Simulation summary

Q: What does LAK give for hexagonal AuCuGe2La2 (space group No. 187)?
A: The calculated band gap is 0.00 eV.

Q: What does r2SCAN give for Ba2CoO3 (space group Immm)?
A: The energy of formation is -2.26 eV/atom.

Q: What does HSE06+D3(BJ) give for ZrSn2S4Se2 (space group P3m1) (+1.5% uniaxial strain along [11-20])?
A: The volume is 22.6 Å³/atom.

Q: What does r2SCAN give for rhombohedral Bi2O6SrZr (space group No. 146) (under 4 GPa pressure)?
A: The volume is 15.1 Å³/atom.

Q: What does PET-OMAD-S (machine-learned potential) give for Pd3PtAs8 (space group R-3)?
A: The energy of formation is -0.39 eV/atom.

Q: What does r2SCAN give for Sn2C (space group I-4m2)?
A: The volume is 22.0 Å³/atom.

Task: estimate the r2SCAN result for RhAg2Ga (space group P4/mmm).
Answer: energy of formation -0.13 eV/atom

Task: estimate the BEEF-vdW result for Ta2NbRh9 (space group P-3m1).
Answer: calculated band gap 0.00 eV

Q: What does r2SCAN give for tetragonal CuGeInS4 (space group No. 82) ((100) in-plane biaxial strain of +3%)?
A: The lattice constant c is 10.39 Å, the density is 3.909 g/cm³, the mean distance to the nearest neighbour is 2.290 Å, the shortest distance from S to its first shell of neighbours is 2.243 Å, the longest distance from S to its first shell of neighbours is 2.501 Å and the strain normal to the (100) plane is -3.139 %.
In the lab, unstrained CuGeInS4 (tetragonal) shows a density of 4.02 g/cm³ (directly measured).

Q: What does vdW-DF-cx give for tetragonal Hf2Mo (space group No. 139) (remark: doubtful: it includes the strain energy of another functional's geometry)?
A: The energy of formation is 0.00 eV/atom.

Q: What does LDA give for cubic IrPt3Si8 (space group No. 221)?
A: The density of states within about 0.4 eV of the Fermi level is 0.167 states/eV per atom.

Q: What does r2SCAN give for monoclinic Co2RhSiY2 (space group No. 12)?
A: The energy of formation is -0.52 eV/atom.

Q: What does HSE06 give for trigonal C3HfSn2 (space group No. 156)?
A: The density is 7.847 g/cm³, the mean distance to the nearest neighbour is 2.177 Å, the lattice constant a is 3.565 Å, the lattice constant c is 8.690 Å and the mean distance from the Sn site to its 4 nearest neighbours is 2.184 Å.

Q: What does PET-OMat-S (machine-learned potential) give for orthorhombic As2In5PSb2 (space group No. 44)?
A: The energy of formation is -0.17 eV/atom.

Task: estimate the PBEsol+D3 result for tetragonal As4BeCaSi2 (space group No. 82).
Answer: calculated band gap 0.75 eV

Task: estimate the r2SCAN result for orthorhombic InLaSe2 (space group No. 31).
Answer: mean electron mass 2.24 m_e

Task: estimate the PBEsol result for cubic F6Ga2MoNa (space group No. 225).
Answer: largest spin moment on one atom 1.851 μB

Q: What does SevenNet-0 (machine-learned potential) give for monoclinic Al3GaO8Ti (space group No. 8)?
A: The energy of formation is -2.82 eV/atom.

Task: estimate the HSE06 result for orthorhombic IrSn (space group No. 62) (fixed IrGe cell).
Answer: density of states within about 0.4 eV of the Fermi level 0.349 states/eV per atom

Task: estimate the OFR2 result for HfZrPd3Ag (space group Imm2).
Answer: calculated band gap 0.00 eV

Task: estimate the vdW-DF2 result for TaTiSi (space group I4/mmm).
Answer: volume 16.5 Å³/atom

Task: estimate the EAM (force field) result for tetragonal AgAlZr6 (space group No. 123).
Answer: shear modulus (Hill average) 25.85 GPa, Young's modulus (Hill average) 70.89 GPa, elastic constant C11 107.1 GPa, elastic constant C12 83.67 GPa, elastic constant C13 84.06 GPa and elastic constant C33 106.3 GPa

Task: estimate the r2SCAN result for tetragonal Ni2RhSc (space group No. 123) (fixed ScRhPt2 cell) (remark: without LO-TO splitting).
Answer: top optical phonon 203 cm-1

Q: What does HSE06 give for rhombohedral Cl6Pb2Sn (space group No. 166) (fixed Pb2SnBr6 cell) (remark: doubtful: a control may not isolate what it is meant to, or may not be quite as described)?
A: The calculated band gap is 3.11 eV.

Task: estimate the r2SCAN result for cubic AgBiCaSr (space group No. 216).
Answer: volume 30.1 Å³/atom

Task: estimate the rVV10 result for trigonal CrGa2O4 (space group No. 164).
Answer: volume 12.0 Å³/atom

Task: estimate the rev-vdW-DF2 result for rhombohedral Pb3PtS7Te (space group No. 160).
Answer: energy of formation -0.24 eV/atom

Task: estimate the RPA@r²SCAN result for fluorite calcium fluoride (CaF2-type starting structure).
Answer: energy of formation -4.19 eV/atom
In experiments on CaF2 (Fm-3m), the formation enthalpy is -290.3 kcal/mol.

Q: What does PET-OMAD-S (machine-learned potential) give for tetragonal CuIn3P2Se2 (space group No. 115)?
A: The energy of formation is -0.31 eV/atom.

Task: estimate the PBEsol result for spinel magnesium orthogermanate (under 9 GPa pressure) (remark: without LO-TO splitting).
Answer: top optical phonon 792 cm-1
Experimentally, Mg2GeO4 (Fd-3m) at ambient pressure has a highest zone-centre phonon of 777 cm⁻¹ (powder, Raman).

Task: estimate the DD-r²SCANH result for Ba2SnPbO6 (space group C2/m) (+1% uniaxial strain along [100]).
Answer: calculated smallest direct gap 1.857 eV

Task: estimate the r²SCAN+D3(BJ) result for rhombohedral Ge3In4O14Si (space group No. 166).
Answer: volume 10.2 Å³/atom